Ca8Te3SeCl8 [C2/m, #12] by PBEsol => effective mass of electrons 0.69 m0
AgH2OCl [Pmma], -1% biaxial strain in the (001) plane by PBEsol (remark: doubtful) => directional harmonic mean hole mass ⟨1/m_h*⟩⁻¹ 0.995 m0
SeOCl2 [P2_1/m, #11], pressure: 1 GPa by HSEsol => calculated VBM–CBM gap 3.72 eV
Si4C3Ge [Pm, #6], shear strain of +3.6% between the [100] and [010] directions by PBEsol => mean nearest-neighbour (NN) spacing 1.948 angstrom, minimum distance from Ge to its nearest neighbors 2.245 angstrom, first-shell Ge bond distance (max.) 2.282 angstrom
C4N5S3 [P-1, #2], pressure: 4.5 GPa by HSE06+D3(BJ) => V/N 11.4 Å3/atom [experiment: C4N5S3 (P-1) at ambient pressure: volume 14.26 Å³/atom (293 K, diffraction)]
Mg2Mn2S3Se [R-3m] by r²SCAN (remark: not the ground state) => density 3.791 g/cm3, mean nearest-neighbour (NN) spacing 2.623 angstrom, a 3.722 angstrom, lattice parameter c 36.55 angstrom, average Mn-site bond length (6 nearest neighbors) 2.653 angstrom
ordered Cd0.75Zn0.25Se [R3m, #160] by Stillinger-Weber (force field) => V/N 26.3 Å3/atom
SrCl2 [P63/mmc] by r2SCAN+D3(BJ) => V/N 24.5 Å3/atom [experiment: SrCl2 (Fm-3m): volume 28.30 Å³/atom (diffraction)]
yttrium nickel tantalum oxide (YNi2TaO6) [R3, #146] by HSE06 => net magnetization 0.00 μB/atom
C10H10Cl2HgN6O2 [P-1, #2], pressure: 6 GPa by PET-OMAD-S+D3(BJ) (machine-learned potential) => lowest q = 0 optical phonon frequency ν_opt (minus sign if imaginary) 23.39 1/cm
intermetallic Pd4Cd5 [C2/m, #12] by PBEsol => ΔH_f -0.34 eV per atom
GaSc4SeS2 [P2/m, #10] by PBEsol => elastic-constant Debye temperature T_D 430.6 K
intermetallic Co3Ni4 [C2/m, #12] by PBEsol => calculated VBM–CBM gap 0.00 eV
C10H24N2O4 [C2/m] by HSE06+D3(BJ) => effective mass of electrons 4.10 m0
copper calcium gallium telluride (CuCa2GaTe4) [I-42m, #121] by M06-2X => calculated min. direct gap 4.065 eV
CdNb2O6 [C2/m] by PBEsol => V/N 13.1 Å3/atom